We ran HSE on HfCuIn [P6̄2m, No. 189] and found that its calculated band gap is 0.00 eV. When Pt₂Al₃ [P6₃/mmc, No. 194] is calculated with HSE, the calculated band gap is 0.00 eV. When ScNiBi₂ [P4/nmm, No. 129] (under 2 GPa pressure) is calculated with HSE, the calculated band gap is 0.00 eV. When TiAgAl [P63/mmc] is calculated with HSE, the calculated band gap is 0.00 eV. We ran HSE on RhCo7 [P-6m2] (-1.2% biaxial strain in the (11-20) plane) and found that its calculated band gap is 0.00 eV. We ran PBEsol+DMFT on Mn₂Cu₉Sb [P4/mmm, No. 123] (under 4.5 GPa pressure) and found that its calculated band gap is 0.00 eV. When Sr2Co2GeSi [P4mm] (on the lattice of Sr2Rh2GeSi) is calculated with GGA-PBEsol, the calculated band gap is 0.00 eV. When As₈Te₃ [R3̄m, No. 166] (biaxial ε∥ = -1.5%, (0001) plane) is calculated with BEEF-vdW, the calculated band gap is 0.00 eV. We ran r²SCAN on La₅Ag₂Sn [I4/mcm, No. 140] and found that its calculated band gap is 0.00 eV. When Mn3PdNi4 [Pmm2] is calculated with HSE (remark: not the ground state), the calculated band gap is 0.00 eV. When CaS₂C₂O₆F₆ [R3̄, No. 148] (biaxial ε∥ = +2.4%, (0001) plane) is calculated with GW (G₀W₀@HSE06), the calculated band gap is 10.59 eV. We ran HISS on C₆H₁₀Cl₄N₄Ni [P1̄, No. 2] and found that its calculated band gap is 4.68 eV. We ran HSEsol on In₄GaP₄Bi [R3m, No. 160] and found that its calculated band gap is 0.00 eV. When MgCdH4F8 [F222] is calculated with HSE, the calculated band gap is 7.74 eV. We ran GGA-PBEsol on TaGa₂O₄ [Imma, No. 74] (in the VGa₂O₄ lattice) and found that its calculated band gap is 0.00 eV. When Sc₄Ir₂Mg [R3̄m, No. 166] (in the Sc₄Ir₂Zn lattice) is calculated with vdW-DF-C09, the calculated band gap is 0.00 eV. We ran mBEEF on Ag₂HgGeS₄ [Pmn2₁, No. 31] (in the Ag₂HgGeSe₄ lattice) and found that its calculated band gap is 0.55 eV. We ran B1WC on HfSSe [C2/m, No. 12] and found that its calculated band gap is 1.45 eV. When CuC2N3 [Cmcm] is calculated with HSE06+D3, the calculated band gap is 3.93 eV. As measured, PdS (P42/m) has an optical gap of 1.6 eV (at an unstated temperature). We ran r²SCAN0 on vysotskite (PdS) [P4₂/m, No. 84] and found that its calculated band gap is 1.66 eV. We ran PBEsol+DMFT on Fe₂CoNi [P4/mmm, No. 123] (in the Fe₂NiPt lattice) and found that its calculated band gap is 0.00 eV. When ZnInPTe [R3m, No. 160] is calculated with BLYP (remark: doubtful: the gap is so narrow that the bands may be crossed or inverted), the calculated band gap is 0.03 eV. When Ga₂AlPTe₃ [Cm, No. 8] (in the Ga₂AlPSe₃ lattice) is calculated with GGA-PBEsol, the calculated band gap is 0.00 eV. We ran GGA-PBEsol on V₂Nb₂O₇ [C2/m, No. 12] (in the V₂Ti₂O₇ lattice) and found that its calculated band gap is 0.00 eV. We ran r²SCAN+D3(BJ) on AgC₄As₃ [Ima2, No. 46] and found that its calculated band gap is 0.00 eV. As measured, unstrained CdSiP2 (I-42d) has a band gap of 2.2 eV. We ran RS-DDH on CdSiP₂ [I4̄2d, No. 122] (biaxial ε∥ = -1.5%, (001) plane) and found that its calculated band gap is 2.09 eV. We ran OFR2 on CaFePtSi₂ [I4̄m2, No. 119] and found that its calculated band gap is 0.00 eV. We ran HSE on Ca₂Pd₆Ga [C2/m, No. 12] (ε = +2% along [100], all other strain components zero) and found that its calculated band gap is 0.00 eV. When NaAg₃SnTe₄ [P4̄3m, No. 215] is calculated with sX-LDA, the calculated band gap is 0.18 eV. We ran HSE on HgZn₃STe₃ [R3m, No. 160] (+1.5% biaxial (0001) strain at constant perpendicular cell length) and found that its calculated band gap is 0.58 eV. In the lab, unstrained WSe2 (2H, P63/mmc) shows a band gap of 1.3 eV (time-resolved ARPES). When 2H-WSe₂ (+1.12% [112̄0]/[11̄00] shear strain) is calculated with rev-vdW-DF2, the calculated band gap is 0.93 eV. We ran PBEsol+DMFT on Fe₃Ir [P6₃/mmc, No. 194] and found that its calculated band gap is 0.00 eV.